Simulation summary

At the optB88-vdW level, Pb4GeSe3Te2 (R3m) (remark: doubtful: the cells may differ in a second way, such as a distortion that only some of them made, so their differences needn't come from the stated change) shows a calculated minimum direct energy gap of 0.330 eV.

At the mBJ level, Cd3ZnO4 (Pm) ([001]–[010] shear strain: +5.4%) shows a calculated minimum direct energy gap of 1.618 eV. In experiments on unstrained Cd3ZnO4 (alloy, Fm-3m), the optical gap is 2.8 eV.

At the r2SCAN level, InAl2P3 (Pmn21) shows a calculated minimum direct energy gap of 1.517 eV.

According to HSE06, Mg2Hg2STe3 (R3m) has a calculated minimum direct energy gap of 0.188 eV.

At the HISS level, In2PAs (P3m1) shows a calculated minimum direct energy gap of 1.287 eV.

According to optPBE-vdW, IrSF (P3m1) (under an applied pressure of 6 GPa) has a calculated minimum direct energy gap of 1.889 eV.

According to HSE06, chalcopyrite CuBS2 (+2.25% biaxial strain parallel to (100)) has a calculated minimum direct energy gap of 2.956 eV. When unstrained CuBS2 (I-42d) is measured, the band gap is 3.61 eV (powder, UV-Vis diffuse reflectance).

According to SCAN+rVV10, HfZrPtSe6 (P3m1) has a calculated minimum direct energy gap of 1.070 eV.

At the TM level, zinc-blende MgSe (F-43m) (+1.2% biaxial strain in the (111) plane) shows a calculated minimum direct energy gap of 2.810 eV. Measurements on unstrained MgSe (zinc blende, F-43m) find a band gap of 4.05 eV (300 K).

At the HSE06 level, Ba2CdCaSe4 (P2/m) (at the lattice parameters of Ba2SrCaSe4) shows a calculated minimum direct energy gap of 2.059 eV.

At the HSE06 level, hafnon (HfSiO4) ([110]–[001] shear strain: +3%) shows a calculated minimum direct energy gap of 7.112 eV.

According to r2SCAN+rVV10, Rb4SSe (R-3m) has a calculated minimum direct energy gap of 2.333 eV.

At the PBEsol level, Ga2AlB3N2P4 (Cm) (remark: doubtful: the gap is so narrow that the bands may be crossed or inverted) shows a calculated minimum direct energy gap of 0.075 eV.

At the HSE06 level, Li2CaOTe (P4/mmm) (on the lattice of Li2CaOSe) shows a calculated minimum direct energy gap of 2.557 eV.

According to DD-r2SCANH, BaFBr (Pnma) has a calculated minimum direct energy gap of 7.969 eV. Experimentally, BaFBr (P4/nmm) has an optical gap of 7.6 eV (excitation spectrum threshold).

At the r2SCAN level, GaAl3SbAs3 (R3m) (-3.6% uniaxial strain along [1-100]) shows a calculated minimum direct energy gap of 0.927 eV.

According to GW (G₀W₀@PBEsol), ScCd3AlO6 (R3m) (under an applied pressure of 4 GPa) has a calculated minimum direct energy gap of 1.878 eV.

At the HISS level, Cu2AlBS4 (I-4) (+1.6% biaxial strain in the (001) plane) shows a calculated minimum direct energy gap of 3.409 eV, an elastic strain energy of 3.106 meV per atom and an average in-plane normal stress (+ tensile, − compressive) of 1.870 GPa.

At the HSE06 level, Cd4HgSe5 (R3m) shows a calculated minimum direct energy gap of 0.939 eV.

According to HSE06, Ca6Bi3IBr2 (C2/m) has a calculated minimum direct energy gap of 1.327 eV and a directional harmonic mean hole mass ⟨1/m_h*⟩⁻¹ of 0.372 m0.

According to HSEsol, MgZn5O6 (P-3m1) (under an applied pressure of 12 GPa) has a calculated minimum direct energy gap of 3.452 eV.

At the r2SCAN level, CsBr (P63/mmc) shows a calculated minimum direct energy gap of 4.887 eV. In the lab, CsBr (CsCl type, Pm-3m) shows a band gap of 7.3 eV (mostly low-temperature values).

At the HISS level, B3AlP2Sb2 (P3m1) shows a calculated minimum direct energy gap of 1.401 eV, a directional harmonic mean hole mass ⟨1/m_h*⟩⁻¹ of 0.301 m0, a VRH shear modulus G of 92.29 GPa, an E_VRH of 219.6 GPa, an elastic stiffness c11 of 249.6 GPa and an elastic stiffness c12 of 54.82 GPa.

At the HSE06 level, BiSnSbTe4 (R3m) shows a calculated minimum direct energy gap of 0.654 eV and a directional harmonic mean hole mass ⟨1/m_h*⟩⁻¹ of 0.127 m0.

At the optB88-vdW level, Y4N2S2Se (C2/m) shows a calculated minimum direct energy gap of 1.518 eV.

At the r2SCAN level, KLi2VO4 (I-42m) (under an applied pressure of 2.5 GPa) shows a calculated minimum direct energy gap of 4.240 eV.

At the HSE06 level, Al2B3N5 (I-4m2) (at 4 GPa) shows a calculated minimum direct energy gap of 4.632 eV.

According to HSE06, RbMgSb (P4/nmm) (under an applied pressure of 1 GPa) has a calculated minimum direct energy gap of 1.741 eV.

At the GW (G₀W₀@r2SCAN) level, KNaBa2Br6 (R3) shows a calculated minimum direct energy gap of 7.133 eV.

According to AM05, RbHgBiBr3Cl3 (P1) has a calculated minimum direct energy gap of 3.047 eV.

According to MGGAC, In7As3Sb4 (R3m) has a calculated minimum direct energy gap of 0.283 eV.

At the LDA level, Bi4Se3O4 (Amm2) shows a calculated minimum direct energy gap of 0.876 eV.